DFT results

Within r²SCAN, Ca4Pd4ZnHg (C2/m, monoclinic) is found to have a calculated energy band gap of 0.00 eV.
LiNiO2 (P21/c, monoclinic) was studied in r²SCAN, where its calculated energy band gap equals 0.30 eV. In the lab, LiNiO2 (R-3m) shows a band gap of 0.4 eV (powder).
Within WC, NbCu5 (F-43m, cubic) is found to have a calculated energy band gap of 0.00 eV.
ScZr3 (P4/mmm, tetragonal) (same cell size and shape as YZr3) was studied in GGA-PBEsol, where its calculated energy band gap equals 0.00 eV.